vdW-DF-C09 gives the Co1 Ni1 Si2(100) surface (Pmn2₁, No. 31) (6.3 Å film) a density of states within about 0.2 eV of the Fermi energy of 0.517 states/eV per atom.
r2SCAN gives Se on the Br site (Se_{Br}) in Au1 Br1 (Fddd, No. 70) (under +2% of biaxial strain in the (110) plane, 1 in 16) a net μ_spin per cell of 1 μB and a largest atomic spin magnetic moment of 0.373 μB.
LDA gives the (100) surface of In3GaTe4 (I-42m) (8.3 Å film) (remark: doubtful: it includes the strain energy of another functional's geometry) a surface energy σ of 0.26 J m-2.
LDA gives the Bi1 Cl1 Se1(001) surface (Pnma, No. 62) (15.6 Å film) (remark: doubtful: it includes the strain energy of another functional's geometry) a surface energy σ of 0.13 J m-2.
revPBE gives Cd2P3I (C2/c) a theoretical direct band gap of 1.620 eV. Experimentally, Cd2P3I (Cc) has a band gap of 1.83 eV.
LDA predicts that the Al2 N1 P1(11-20) surface (P3m1, No. 156) (7.0 Å film) has a surface energy σ of 0.57 J m-2.
SevenNet-0 (machine-learned potential) gives a neutral Ge-on-Sn antisite defect (Ge_{Sn}) (next to 1 Ge and 3 Sn) in Ge5 Si1 Sn2 (R3m, No. 160) (32-atom cell, from the pure elements) an E_f of -0.15 eV.
rev-vdW-DF2 predicts that a 2D sheet of Ge1 Se1 Sn1 Te1 (Pmc2₁, No. 26) (3 layers) has an average nearest-neighbor distance of 2.720 Å, a height difference Δz between the highest and lowest atoms of 14.31 Å and an average interlayer distance d of 5.681 Å.
PBE gives C on the N site (C_{N}) (site 1 of 2) in β-Si₃N₄ (1 in 24) a net μ_spin per cell of 1 μB and a largest atomic spin magnetic moment of 0.373 μB.
PBEsol predicts that the B1 Sc1 Se3(100) surface (I-4m2, No. 119) (5.4 Å film) has a density of states within about 0.2 eV of the Fermi energy of 0.500 states/eV per atom.
PBE gives the In(001) surface (Cmce, No. 64) (5.1 Å film) a work function Φ of 4.02 eV. In the lab, In (tetragonal, In type, I4/mmm) shows a work function of 4.08 eV.
HSE06@PBE predicts that the Hf1 O4 Zr1(100) surface (Pmmn, No. 59) (3.6 Å film) has a theoretical direct band gap of 5.567 eV.